Q: What does GLLB-SC give for rock-salt strontium telluride?
A: The average electron effective mass is 0.36 mₑ.

Task: estimate the DFT-PBEsol result for rutile iridium oxide (-0.75% biaxial strain in the (100) plane).
Answer: average volume per atom 10 Å³/atom
Measurements on unstrained IrO2 (P42/mnm) find a volume of 10.68 Å³/atom (diffraction).